Calculations on full-Heusler Co2FeSn with DFT-PBEsol yield a volume of 12.9 Å³ per atom.
With DFT-PBEsol, we obtain for Pb2ScNbO6 (space group R-3) a volume of 13.2 Å³ per atom.
Calculations on Cd3SbClI2 (space group Pm) with DFT-HSE06 yield a volume of 39.4 Å³ per atom.
Calculations on CuRh2 (space group P-3m1) with DFT-r2SCAN yield a volume of 13.1 Å³ per atom.
Calculations on Pt2AgGa (space group P4/mmm) with DFT-PBEsol yield a volume of 15.1 Å³ per atom.
With DFT (LDA), we obtain for BeHgS2 (space group Pmn21) a volume of 18.4 Å³ per atom.
Calculations on full-Heusler NbFe2Ga with DFT-PBEsol yield a volume of 12.5 Å³ per atom.
Calculations on KCoSe2 (space group R3m) with DFT-PBEsol yield a volume of 20.6 Å³ per atom.
With DFT-PBEsol, we obtain for MgZnO2 (space group P3m1) (-2% biaxial strain parallel to (0001)) a volume of 11.6 Å³ per atom.
With DFT-r2SCAN, we obtain for rhombohedral LaCuO3 a volume of 11.5 Å³ per atom. In the lab, it shows a volume of 11.54 Å³/atom (diffraction).
With DFT-PBEsol, we obtain for Ta4Au (space group I4/m) (+1% biaxial strain in the (110) plane) a volume of 17.7 Å³ per atom.
With BEEF-vdW, we obtain for Y3HfZr2P6 (space group C2/m) a volume of 20.2 Å³ per atom.
Calculations on MgHg3S4 (space group P3m1) with DFT-r2SCAN yield a volume of 25.2 Å³ per atom.
Calculations on Cs4Au2SbP (space group Amm2) with PET-OMat-S (machine-learned potential) yield a volume of 40.7 Å³ per atom.
With DFT-PBEsol, we obtain for AgSbF6 (space group R-3) (at 3 GPa) a volume of 14.1 Å³ per atom. Experiment gives AgSbF6 (Ia-3) at ambient pressure a volume of 14.93 Å³/atom (diffraction).
With DFT-r2SCAN, we obtain for Ba3SrTa2O9 (space group P-3m1) (-1% biaxial strain parallel to (0001)) a volume of 15.4 Å³ per atom. Experimentally, unstrained Ba3SrTa2O9 (P63/mmc) has a volume of 16.34 Å³/atom (diffraction).
With SCAN+rVV10, we obtain for Y4N3 (space group Pm-3m) a volume of 16.7 Å³ per atom.
Calculations on MgCdGe2As4 (space group I-4) (ε_[100] = +1%, uniaxial) with PET-OMat-S (machine-learned potential) yield a volume of 26.0 Å³ per atom.
With mBEEF, we obtain for HfZrGe2Sb2 (space group Imma) a volume of 20.4 Å³ per atom.
Calculations on ZrTiGe2Te2 (space group P4mm) with DFT (LDA) yield a volume of 19.6 Å³ per atom.
With MACE-MPA-0 (machine-learned potential), we obtain for Ta2NbC2Si (space group I4mm) a volume of 14.0 Å³ per atom.
With MS-PBEl, we obtain for Ga2BAs3 (space group I-4m2) a volume of 19.8 Å³ per atom.
Calculations on Bi3SbTe4Br4 (space group Cm) with MACE-MPA-0+D3(BJ) (machine-learned potential) yield a volume of 35.0 Å³ per atom.
With PET-OMat-S (machine-learned potential), we obtain for ZrZn2Si (space group P4/mmm) a volume of 16.1 Å³ per atom.